{"formula": "Al5Pt4Mn", "sg": "P4/mmm", "xc": "DFT-PBEsol", "bulk modulus B_0 [GPa]": 187}
{"formula": "NiPt2Fe", "sg": "I4/mmm", "xc": "TM", "remark": "doubtful: it includes the strain energy of another functional's geometry", "formation energy per atom [eV per atom]": -0.20}
{"formula": "Ga5CoLa3", "sg": "P-62m", "xc": "MVS", "electronic DOS in a window of about ±0.2 eV centered on the Fermi energy [states/eV per atom]": 0.583}
{"formula": "Ni4Pt", "sg": "I4/m", "xc": "DFT-PBEsol", "electronic DOS in a window of about ±0.2 eV centered on the Fermi energy [states/eV per atom]": 1.500, "spin polarization ratio near the Fermi energy [%]": -73.12, "maximum site-projected spin moment [μB]": 0.635, "MCA energy (positive for easy-axis anisotropy) [meV per atom]": -0.355, "MAE per unit volume (positive for easy-axis anisotropy) [MJ/m³]": -4.990, "orbital magnetic moment μ_L of the most magnetic species [μB]": 0.024}
{"formula": "C8H9NOS", "sg": "P-1", "xc": "r2SCAN+D3(BJ)", "remark": "doubtful", "direction-averaged hole mass m_h (harmonic mean) [mₑ]": 3.191}
{"formula": "InCdAgSe3", "sg": "Cm", "case": "Cm chemical order, 57% hetero-pairs", "xc": "DFT (r2SCAN)", "formation energy per atom [eV per atom]": -0.59}
{"formula": "Pd2ZrBaSb2", "sg": "P-3m1", "case": "-1.5% biaxial strain parallel to (0001)", "xc": "MACE-MPA-0 (machine-learned potential)", "strain energy [meV per atom]": 5.129, "direction-averaged in-plane stress σ_ip (positive for tension) [GPa]": -2.220}
{"formula": "Fe2CrCSn", "sg": "P4/mmm", "case": "+2% (001) biaxial strain, out-of-plane dimension fixed", "xc": "rVV10", "calculated bandgap energy [eV]": 0.00}
{"formula": "InSc3N4", "sg": "Imm2", "case": "on the lattice of GaSc3N4", "xc": "GAM", "direction-averaged hole mass m_h (harmonic mean) [mₑ]": 0.501}
{"formula": "LiHg2AlSe4", "sg": "I-4", "xc": "WC", "bulk modulus B_0 [GPa]": 46}
{"formula": "sodium oxide (Na2O)", "sg": "Fd-3m", "case": "-2% biaxial strain parallel to (111)", "xc": "DFT (r2SCAN)", "atomic volume [Å³/atom]": 40.2, "measured": "unstrained Na2O (Fm-3m): volume 14.25 Å³/atom (diffraction)"}
{"formula": "NiLuC2", "sg": "P4/nmm", "xc": "hybrid DFT (HSE06)", "bulk modulus B_0 [GPa]": 187}